Simulation summary

Ga₂AlSb₃ (space group No. 44) (pressure: 4.5 GPa) was studied in GLLB-SC, where its calculated band gap equals 1.21 eV.
Within PBE, ordered GaTe₀.₅Se₀.₅ (space group No. 132) is found to have a calculated band gap of 0.00 eV. Experiment gives GaTe0.5Se0.5 (alloy, monoclinic, C2/m) a band gap of 1.8 eV (nanostructure, photoluminescence).